First-principles data

Pt₂Ni₃Pb₄ (#156), under 3 GPa
functional: DFT-PBEsol
density of states within about 0.2 eV of the Fermi level: 0.509 states/eV per atom

Nb4Mo3Ni2 (P-3m1)
functional: DFT-HSE06
remark: doubtful: it includes the strain energy of another functional's geometry
formation energy: 0.09 eV per atom

EuMg₅ (#191)
functional: DFT-PBEsol
volume: 26.3 Å³ per atom
measured: EuMg5 (P63/mmc): volume = 28.07 Å³/atom (diffraction)

Be₂CuScTe₄ (#121)
functional: DFT-HSE06
elastic constant C33: 88.64 GPa
elastic constant C44: 21.38 GPa
Poisson's ratio (Hill average): 0.333
longitudinal speed of sound in a polycrystal: 3.945 km/s
transverse speed of sound in a polycrystal: 1.976 km/s
elastic Debye temperature: 221.8 K

Ge₂SeTe, isolated sheet
functional: DFT (LDA)
remark: doubtful
ionization potential: 4.34 eV

C17H10N5O8Te4 (P-1)
functional: HSE06+D3(BJ)
remark: doubtful: the cell isn't fully relaxed
mean electron effective mass: 2.88 electron masses

HfIrPd (#63)
functional: r2SCAN+rVV10
volume: 16.7 Å³ per atom

Pb₂CdSnTe₄ (#66), under uniaxial strain of +1.6% in the [100] direction
functional: DFT-r2SCAN
longest distance from Sn to its first shell of neighbours: 3.203 Å
mean transverse strain: -0.486 %

Fe₇InN₂ (#225), -0.75% (001) biaxial strain
functional: DFT-PBEsol
volume: 10.5 Å³ per atom

MnCuCo₄Sn₂ (#123)
functional: DFT-HSE06
remark: doubtful: the cell isn't fully relaxed
density of states within about 0.4 eV of the Fermi level: 0.309 states/eV per atom
spin polarisation near the Fermi level: -25.05 %
largest spin moment on one atom: 4.059 μB

AlCrRh₄Ga₂ (#123), under 6 GPa
functional: PBEsol+DMFT
largest lasting moment of a d shell in the paramagnet: 3.415 μB
largest instantaneous moment of a d shell: 3.652 μB

MnFe₂Co₄Pt₂ (#156), +2% (0001) biaxial strain, out-of-plane dimension fixed
functional: DFT-PBEsol
computed band gap: 0.00 eV